Simulation summary

At the vdW-DF2 level, the (11-20) face of hexagonal C1 Ca1 F1 K1 O3 in P-6m2 (d_slab = 7.7 Å) shows a CBM depth below vacuum of 2.1 eV.

According to HSE06@PBE, the (0 1 0) face of orthorhombic Al2 Ga1 P3 in Imm2 (d_slab = 17.4 Å) has a CBM depth below vacuum of 4.2 eV.

According to HSE06@PBE, the (0 0 1) face of cubic ZrOS (d_slab = 11.3 Å) has a CBM depth below vacuum of 2.1 eV.

According to PBE+D3, the (11-20) surface of MgCdTe2 in R3m (13.9 Å film) has a CBM depth below vacuum of 3.9 eV.

According to HSE, the (11-20) face of wurtzite AlAs in P63mc (d_slab = 10.0 Å) has a CBM depth below vacuum of 3.7 eV. In the lab, AlAs (F-43m) shows an electron affinity of 3.5 eV (300 K).

At the PBE+D3(BJ) level, a 2D sheet of β-InSe in P63/mmc (number of layers: 2) shows a CBM depth below vacuum of 4.6 eV. In the lab, InSe (layered, R3m) shows an electron affinity of 4.45 eV (few layers).

At the SCAN level, the (11-20) surface of KSn2AsBr2 in P-6m2 (6.3 Å film) shows a CBM depth below vacuum of 4.2 eV.

According to DFT-LDA, the (0 1 0) face of double perovskite MgLa2TiO6 (d_slab = 5.7 Å) has a CBM depth below vacuum of 2.3 eV.

At the revTPSS level, the (11-20) surface of wurtzite InSb in P63mc (9.2 Å film) shows a CBM depth below vacuum of 3.7 eV. Experimentally, InSb (cubic, F-43m) has an electron affinity of 4.59 eV.

At the rev-vdW-DF2 level, a sheet of WSe2 shows a CBM depth below vacuum of 3.7 eV.

According to GGA-PBEsol, the (1 0 0) face of tetragonal Sr2MgWO6 (d_slab = 5.6 Å) has a CBM depth below vacuum of 2.2 eV.

According to DFT-LDA, the (0 1 0) face of monoclinic Ga2Se3 (d_slab = 17.5 Å) has a CBM depth below vacuum of 4.3 eV.